DFT results

With r²SCAN, we obtain for a dilute W impurity in CoIr$_{2}$ [Immm] a ΔH$_{sol}$(W) of -0.90 eV, a dissolution energy of tungsten at saturation of 0.62 eV and a volume change per W solute atom of 1.1 Å³. With HSE06, we obtain for InNbF$_{6}$ [Fm$\bar{3}$m] a calculated electronic band gap of 4.41 eV. With HSE06, we obtain for SnO$_{2}$ [P$\bar{3}$m1] a calculated smallest valence-to-conduction band separation at the same k-point of 3.96 eV and a calculated band gap including spin-orbit coupling of 3.81 eV. Experimentally, SnO2 (P42/mnm) has a band gap of 3.7 eV (n-type) and a band gap of 3.6 eV (300 K, optical). Calculations on Y$_{2}$SbSe [R$\bar{3}$m] with r²SCAN+rVV10 yield a formation energy per atom of -1.73 eV/atom.